Simulation summary

Ru + Pd system (two neutral atoms in free space), lowest-energy state found, zero impact parameter, as a function of c.m. collision energy / scalar-relativistic LDA (remark: not checked against measurements) / minimum approach distance at an energy of 1 eV: 1.763 Å / minimum approach distance at an energy of 3 eV: 1.695 Å / minimum approach distance at an energy of 10 eV: 1.554 Å / minimum approach distance at an energy of 30 eV: 1.372 Å / minimum approach distance at an energy of 100 eV: 1.132 Å / minimum approach distance at an energy of 300 eV: 0.913 Å
vacancy-compensated Zn-doped Pca2₁ Hf0.5Zr0.5O2, Zn on 3.12% of cation sites and vacancies on 1.56% of O sites, σ = 0, Zr16Hf15ZnO63 SQS (one configuration), homogeneous P reversal through Pbcm, O anions traversing the metal planes / r²SCAN (remark: not checked against measurements) / transition-state energy for polarization switching, relative to the initial polar state: 153.0 meV per formula unit / energy of the polarization-reversed state with respect to the starting state, for a fixed dopant arrangement: 0.8 meV per formula unit / ferroelectric polarization Ps along c, half of the total reversal 2P_s: 67.8 μC/cm2
TiO2:Gd (rutile, 2 Gd_Ti + 1 V_O in 16 f.u.), space group P1, lowest-energy configuration sampled, fully relaxed at zero pressure, a ≤ b in the parent rutile frame / PBEsol (remark: not checked against measurements; the rutile cell is partly reconstructed; the rutile cell can't hold a distortion that may lower it; undoped rutile TiO2 comes out much too soft; includes local shifts around the defects) / mean polar displacement Δ_Ti along a: 0.055 Å / mean Ti polar displacement ⟨ub⟩: 0.052 Å / average polar shift of Ti in the c direction: 0.037 Å
reactant complex of the gas-phase reaction HfCpCl3 + B(OH)(OSiH3)2 → Hf(OB(OSiH3)2)CpCl2 + HCl, singlet; second reactant: a molecular model of boron's hydroxyl; surface modeled: silica / ωB97X-D3(BJ) / interatomic distance R(Hf-Cl) for the bond cleaved during the reaction: 2.41 Å / Hf-Cl MBO (bond broken on reaction): 0.95 / interatomic distance R(H-O) for the bond cleaved during the reaction: 0.97 Å / H-O MBO (bond broken on reaction): 0.86 / Hf–O distance (bond formed in the reaction): 2.37 Å / Mayer bond order of the Hf–O bond formed in the reaction: 0.31
amorphous InGaZnO4, Zn atom (bonded to 4 O; 3.45 Å from the defect) at an O vacancy (charge 0; the missing O was bonded to 2 In and 2 Zn; nearest metals In at 1.7 Å, Zn at 1.8 Å, In at 2.4 Å, Ga at 3.0 Å and Zn at 3.5 Å) / r²SCAN (remark: such values missed their lab check; a learned potential made the glass; includes a lasting rearrangement of the glass) / ⁶⁷Zn NMR quadrupolar coupling parameter C_Q: 36.0 MHz / quadrupole asymmetry parameter η: 0.60
SiMe3(NMe2) adsorbed on α-quartz SiO2(0001) with 9.7 geminal silanols per nm², molecular adsorption, coverage 0.70 nm⁻² / rev-vdW-DF2//r2SCAN+rVV10 (remark: the same calculation in r2SCAN+rVV10 missed its lab check) / E_ads (negative for stable adsorption): -0.76 eV
Sn substituting for one Si atom at a depth of 1.9 Å in Si-terminated TaSi2(10-12) / BEEF-vdW on rescaled rev-vdW-DF2 geometries (remark: the same calculation in rev-vdW-DF2 missed its lab check on pure metals) / formation energy of substitutional Sn on the Si site (relative to bulk solid α-Sn and Si): 1.95 eV / energy change on moving the impurity to this site from an equivalent site 4.2 Å below the surface: 0.08 eV
TiPdGe (P-62m) / r²SCAN / unit-cell edge length a: 6.589 Å / unit cell dimension c: 3.721 Å [observed: a = 6.603, c = 3.7 Å (293 K, diffraction)]
5-atom Cu nanocluster on the Ge(100)-(2×1) surface whose dimer atoms are each terminated by one H, lowest-energy isomer identified, without surface reaction / r2SCAN+rVV10 (remark: this method missed its lab check; an atom lies within the surface; may include a change of the surface itself; includes the cost of raising sunken adatoms to the surface; rests on an intact structure that is metastable against reacting with the surface) / energy to remove one atom from the cluster as an isolated adatom: 1.11 eV
the gas-phase dissociative ionization e⁻ + TeH(OEt) → TeH⁺ + OEt + 2 e⁻ / B2GP-PLYP-D3(BJ)//ωB97X-D3(BJ) (remark: not checked against measurements; a structure keeps a stray imaginary mode) / thermochemical threshold at 0 K: 11.01 eV
the reaction Co(iPr-amd)* + H* → Co* + HiPr-amd* on Co/Si-terminated CoSi(100), HiPr-amd: N,N'-diisopropylacetamidine, iPr-amd: N,N'-diisopropylacetamidinate / rev-vdW-DF2 (remark: this method missed its lab check; only an estimate, as no saddle converged) / activation barrier from reactants adsorbed at infinite separation: 1.93 eV
gaseous AsHEt⁺, singlet, cation of: ethylhydridoarsenic / ωB97X-D3(BJ) / zero-point energy: 1.984 eV